DFT results

* AlNiSc4 [F-43m, #216]: DFT (r2SCAN) largest atomic moment 0.12 μB, magnetisation 0.07 T, size of the spin polarisation at Fermi level 6 %, lead of parallel spins over the best other order 4 meV per magnetic atom
* Cl3InV [P6_3cm, #185]: r²SCAN+rVV10 largest atomic moment 2.36 μB, magnetisation 0.00 T, lead of parallel spins over the best other order -150 meV per magnetic atom
* Mg15TaSi16O48 [Cm]: DFT (r2SCAN) (remark: the magnetic order is undecided) largest atomic moment 0.34 μB, magnetisation 0.02 T, lead of parallel spins over the best other order 0.0 meV per magnetic atom
* Mn2Ni [Immm, #71]: r²SCAN+rVV10 largest atomic moment 3.68 μB, magnetisation 0.00 T, size of the spin polarisation at Fermi level 0.00 %, lead of parallel spins over the best other order -142 meV per magnetic atom
* Mn5Fe3 [Cmmm]: DFT (r2SCAN) largest atomic moment 3.67 μB, magnetisation 1.02 T, size of the spin polarisation at Fermi level 84 %
* Ta2MnFe3 [P63/mmc]: DFT (r2SCAN) largest atomic moment 2.60 μB, magnetisation 0.30 T, size of the spin polarisation at Fermi level 1 %, lead of parallel spins over the best other order -25 meV per magnetic atom
* Sr2MnSbO6 [I4/m]: hybrid DFT (HSE06) largest atomic moment 3.30 μB, magnetisation 0.38 T, lead of parallel spins over the best other order 2 meV per magnetic atom
* MnO6Sn2Zn [R3, #146]: DFT (r2SCAN) largest atomic moment 4.15 μB, magnetisation 0.00 T, lead of parallel spins over the best other order -2 meV per magnetic atom
* Sr2NiMoO6 (strontium nickel molybdate) [C2/m, #12]: hybrid DFT (HSE06) largest atomic moment 1.72 μB, magnetisation 0.00 T, lead of parallel spins over the best other order -15 meV per magnetic atom; vs experiment: Sr2NiMoO6 (I4/m): ordered moment 1.92 μB (for Ni, 2 K, neutron powder diffraction)
* erbium nickelate perovskite [P2_1/c, #14]: r²SCAN+U (remark: 4f moments left out) largest atomic moment 1.48 μB, magnetisation 0.22 T, lead of parallel spins over the best other order 26 meV per magnetic atom
* BiCu3O6 [Cmmm, #65]: DFT (r2SCAN) largest atomic moment 0.87 μB, magnetisation 0.42 T, size of the spin polarisation at Fermi level 96 %, lead of parallel spins over the best other order 14 meV per magnetic atom
* Al2Fe3La [Cmmm, #65]: DFT (r2SCAN) largest atomic moment 2.72 μB, magnetisation 0.84 T, size of the spin polarisation at Fermi level 15 %, lead of parallel spins over the best other order 46 meV per magnetic atom
* LiNi3O4 [Pm-3m, #221]: r²SCAN+U (remark: the magnetic order is undecided) largest atomic moment 1.59 μB, magnetisation 0.28 T, size of the spin polarisation at Fermi level 33 %, lead of parallel spins over the best other order -1 meV per magnetic atom
* Se36TiW17 [P-6m2, #187]: HSE06+D3 (remark: the magnetic order is undecided) largest atomic moment 0.20 μB, magnetisation 0.02 T
* NiO10Te2V2 [P-1, #2]: r²SCAN+U largest atomic moment 1.69 μB, magnetisation 0.00 T, lead of parallel spins over the best other order -3 meV per magnetic atom
* CoSiTi [P-62m, #189]: DFT (r2SCAN) largest atomic moment 0.93 μB, magnetisation 0.00 T, size of the spin polarisation at Fermi level 0.00 %, lead of parallel spins over the best other order -31 meV per magnetic atom